Calculated properties

AlB3As4 (Imm2)
functional: PBE+D3(BJ)
density: 3.925 g/cm³
mean distance to the nearest neighbour: 2.013 Å
lattice constant a: 3.519 Å
lattice constant b: 13.78 Å
lattice constant c: 6.265 Å
mean distance from the As site to its first shell of neighbours: 2.016 Å

BSb (No. 216)
functional: PBEsol
static dielectric constant: 12.0

H2NaO2Rb (No. 6), (001) plane strained biaxially by +2%
functional: SevenNet-0 (machine-learned potential)
remark: without LO-TO splitting
highest zone-center phonon frequency: 3767 cm-1

Ti2PdPt intermetallic (No. 25)
functional: MACE-MPA-0 (machine-learned potential)
lowest optical phonon at the zone centre (negative if imaginary): 73.76 cm⁻¹

Ag2CoIn3Sn2 intermetallic (No. 6)
functional: TPSS
remark: doubtful: it includes the strain energy of another functional's geometry
formation energy: 0.10 eV/atom

BiSbSe4Sn (No. 160)
functional: LDA
calculated band gap: 0.00 eV

B82 InNi2
functional: MACE-MPA-0 (machine-learned potential)
volume: 14.1 Å³/atom
experiment: volume 12.97 Å³/atom (diffraction)

molybdenum titanium sulfide (MoTiS4) (No. 115)
functional: PBEsol
net magnetic moment: 0.30 μB/atom

ZrCoBi (F-43m), -0.5% uniaxial strain along [001]
functional: PBE
remark: without LO-TO splitting
highest zone-center phonon frequency: 209 cm-1

nickel manganese antimonide (NiMnSb) (No. 119)
functional: vdW-DF-cx
remark: not the ground state; doubtful: it includes the strain energy of another functional's geometry
formation energy: 0.03 eV/atom

potassium bismuth oxide (K3BiO3) (No. 198), under biaxial strain of -2.25% in the (111) plane, other dimensions fixed
functional: PBEsol
energy relative to the unstrained cell: 3.635 meV/atom
mean in-plane stress, positive in tension: -1.176 GPa

TaWMo intermetallic (No. 42), (001) plane strained biaxially by +1.5%
functional: PBE
volume: 16.9 Å³/atom